Calculated properties

1. CdMg$_2$Ni$_3$Zn$_2$ (space group Immm, No. 71): HSE softest optical mode frequency at q = 0 (negative if unstable) 76.33 cm^-1
2. iridarsenite (As$_2$Ir): GGA-PBEsol softest optical mode frequency at q = 0 (negative if unstable) 101.4 cm^-1, average lattice thermal conductivity at room temperature 30.67 W m-1 K-1, Tr(κ$_L$)/3 at room temperature with zero isotopic mass variance 30.80 W m-1 K-1
3. NaAlAsH (space group P63mc), -1% uniaxial strain along [11-20]: r²SCAN softest optical mode frequency at q = 0 (negative if unstable) 59.74 cm^-1, average electronic part of the relative permittivity 5.727, n$_∞$ (orientational average) 2.393
4. InMg$_3$Ni$_2$Rh$_2$ (space group Fmmm, No. 69), under biaxial strain of +3% in the (100) plane, other dimensions fixed: PET-MAD-S 1.6 (machine-learned potential) softest optical mode frequency at q = 0 (negative if unstable) 52.86 cm^-1
5. AgBSe$_2$ (space group Cc, No. 9), P = 2 GPa: PET-MAD-S 1.6 (machine-learned potential) softest optical mode frequency at q = 0 (negative if unstable) 26.48 cm^-1
6. InO$_6$Sr$_2$Ta (space group Fm$\bar{3}$m, No. 225), fixed Sr$_2$FeTaO$_6$ cell: HSE softest optical mode frequency at q = 0 (negative if unstable) -203.6 cm^-1
7. CuAu-ordered CuInS$_2$ (space group P$\bar{4}$m2, No. 115): LDA softest optical mode frequency at q = 0 (negative if unstable) 67.12 cm^-1
8. HfS$_4$Ti (space group C2/c, No. 15): r2SCAN+rVV10 softest optical mode frequency at q = 0 (negative if unstable) 58.51 cm^-1
9. AlSiTe$_3$ (space group P$\bar{3}$1m, No. 162): r2SCAN+rVV10 softest optical mode frequency at q = 0 (negative if unstable) 68.86 cm^-1
10. ScHgGaAl (space group Pmmm): HISS softest optical mode frequency at q = 0 (negative if unstable) 82.50 cm^-1
11. Mn$_3$Sn (space group Pm$\bar{3}$m, No. 221): GGA-PBEsol (remark: not the ground state) softest optical mode frequency at q = 0 (negative if unstable) 151.3 cm^-1
12. AlAsGaSb (space group R3m, No. 160): GGA-PBEsol softest optical mode frequency at q = 0 (negative if unstable) 50.17 cm^-1
13. Al3TaO7 (space group C2221): GGA-PBEsol softest optical mode frequency at q = 0 (negative if unstable) -265.5 cm^-1, average electronic part of the relative permittivity 4.381, n$_∞$ (orientational average) 2.093
14. KS$_2$Sb (space group P$\bar{3}$m1, No. 164): GGA-PBEsol softest optical mode frequency at q = 0 (negative if unstable) 55.71 cm^-1
15. AgCl$_4$Cu$_3$ (space group I$\bar{4}$2m, No. 121): HSEsol softest optical mode frequency at q = 0 (negative if unstable) 32.85 cm^-1
16. C$_4$Ge$_3$Sn (space group Pm, No. 6): PET-OMAD-S (machine-learned potential) softest optical mode frequency at q = 0 (negative if unstable) 71.37 cm^-1
17. Au$_4$BaPt (space group Cmmm, No. 65), P = 2 GPa: HSE softest optical mode frequency at q = 0 (negative if unstable) 46.14 cm^-1
18. F$_8$MgSrZn$_2$ (space group Cmmm, No. 65): r²SCAN softest optical mode frequency at q = 0 (negative if unstable) -35.90 cm^-1, average electronic part of the relative permittivity 2.194, n$_∞$ (orientational average) 1.481
19. F$_2$HNa$_3$ (space group P$\bar{3}$m1, No. 164): SOGGA11 softest optical mode frequency at q = 0 (negative if unstable) 102.9 cm^-1
20. InNbPb (space group Cmcm, No. 63), fixed NbInSn cell: PET-OMAD-S (machine-learned potential) softest optical mode frequency at q = 0 (negative if unstable) 63.34 cm^-1
21. MgSeTe$_4$Zn$_4$ (space group Imm2, No. 44): PET-OMat-S (machine-learned potential) softest optical mode frequency at q = 0 (negative if unstable) 37.25 cm^-1, average lattice thermal conductivity at room temperature 7.346 W m-1 K-1, Tr(κ$_L$)/3 at room temperature with zero isotopic mass variance 7.550 W m-1 K-1
22. AuBi$_2$Ni (space group P$\bar{3}$m1, No. 164): GGA-PBEsol (remark: doubtful: differences from other cells or methods may come from unequal k-meshes, smearings or other settings) softest optical mode frequency at q = 0 (negative if unstable) 79.42 cm^-1
23. 1T-S$_2$Ti: vdW-DF-cx softest optical mode frequency at q = 0 (negative if unstable) 158.8 cm^-1
24. Mg$_2$S$_3$Te$_2$Zn$_3$ (space group R3m, No. 160), ε = +2% along [1$\bar{1}$00], all other strain components zero: r²SCAN softest optical mode frequency at q = 0 (negative if unstable) 29.94 cm^-1
25. Al$_2$NbPt (space group P4/mmm, No. 123): PET-OMAD-S (machine-learned potential) softest optical mode frequency at q = 0 (negative if unstable) 92.01 cm^-1
26. perovskite KO$_3$Ta, -2% uniaxial deformation along [111]: PET-OMAD-S (machine-learned potential) softest optical mode frequency at q = 0 (negative if unstable) 114.6 cm^-1, average lattice thermal conductivity at room temperature 15.96 W m-1 K-1, κ$_L$ perpendicular to c at room temperature 16.19 W m-1 K-1, phonon thermal conductivity along the c-axis at room temperature 15.48 W m-1 K-1, Tr(κ$_L$)/3 at room temperature with zero isotopic mass variance 16.04 W m-1 K-1 [measured: unstrained KO3Ta (Pm-3m): thermal conductivity = 13.1 W/(m K) (300 K), thermal conductivity = 13.4 W/(m K) (300 K, 3-omega)]
27. InGa6P7 (space group Imm2), +2.4% biaxial strain in the (001) plane: r²SCAN softest optical mode frequency at q = 0 (negative if unstable) 63.33 cm^-1, average electronic part of the relative permittivity 9.690, n$_∞$ (orientational average) 3.113
28. AsLaNi (space group I4$_1$md, No. 109), fixed LaPtAs cell: GGA-PBEsol softest optical mode frequency at q = 0 (negative if unstable) 63.91 cm^-1
29. 15R-ZnS (space group R3m): GGA-PBEsol softest optical mode frequency at q = 0 (negative if unstable) 47.08 cm^-1, average lattice thermal conductivity at room temperature 34.72 W m-1 K-1, κ$_L$ perpendicular to c at room temperature 35.37 W m-1 K-1, Tr(κ$_L$)/3 at room temperature with zero isotopic mass variance 39.40 W m-1 K-1 [measured: ZnS (phase not stated): thermal conductivity = 27 W/(m K) (polycrystal, CVD, multispectral grade); ZnS (wurtzite, P63mc): thermal conductivity = 27 W/(m K) (in the basal plane)]
30. Co$_2$P$_2$Zr (space group P$\bar{3}$m1, No. 164), +3% uniaxial deformation along [11$\bar{2}$0]: MACE-MPA-0 (machine-learned potential) softest optical mode frequency at q = 0 (negative if unstable) 138.2 cm^-1
31. BrCaO$_6$Tl (space group P312, No. 149), fixed CaTlO$_6$I cell: GAM softest optical mode frequency at q = 0 (negative if unstable) 60.02 cm^-1
32. Al$_3$Bi$_2$GaSb$_2$ (space group Fmm2, No. 42), -3% uniaxial deformation along [010]: CAM-B3LYP+SOC softest optical mode frequency at q = 0 (negative if unstable) 64.72 cm^-1